DFT results

Q: What does PBEsol+D3(BJ) give for tetragonal CuGa3P2Te2 (P-4m2, tetragonal)?
A: The calculated band gap is 0.27 eV.

Task: estimate the hybrid DFT (HSE06) result for monoclinic Si5Se7 (C2/m, monoclinic) (remark: doubtful: it relaxed to a cell whose proportions differ from the given one's by over 8%).
Answer: calculated band gap 0.00 eV

Q: What does HSE03 give for hexagonal TaWInC (P-6m2, hexagonal)?
A: The calculated band gap is 0.00 eV.

Task: estimate the hybrid DFT (HSE06) result for trigonal Nb5MoC3N3 (P3m1, trigonal).
Answer: calculated band gap 0.00 eV

Task: estimate the MS2 result for monoclinic ScO2 (C2/m, monoclinic).
Answer: calculated band gap 3.99 eV

Task: estimate the r2SCAN-L result for tetragonal SnGeP2 (I-42d, tetragonal).
Answer: calculated band gap 0.00 eV

Q: What does WC+SOC give for trigonal NaGaS2 (P-3m1, trigonal) (keeping the NaInS2 lattice)?
A: The calculated band gap is 1.32 eV.

Q: What does hybrid DFT (HSE06) give for hexagonal KAlSi (P-6m2, hexagonal) (keeping the KGaSi lattice)?
A: The calculated band gap is 0.64 eV.

Q: What does B1WC give for InGaN2 (P3m1) (at 1.5 GPa)?
A: The calculated band gap is 1.50 eV.
Measurements on In0.5Ga0.5N (alloy, wurtzite, P63mc) find a band gap of 1.75 eV (film, 295 K, optical absorption).

Q: What does DSH give for triclinic AuInTe2 (P1, triclinic) (ε_biax = +1.6% in the (001) plane, all other strains zero)?
A: The calculated band gap is 1.66 eV.

Q: What does HLE17 give for rhombohedral CdGa4As4S (R3m, rhombohedral)?
A: The calculated band gap is 0.59 eV.

Task: estimate the AM05 result for tetragonal Sc2ZnAl (P4/mmm, tetragonal) (ε_biax = +3% in the (110) plane).
Answer: calculated band gap 0.00 eV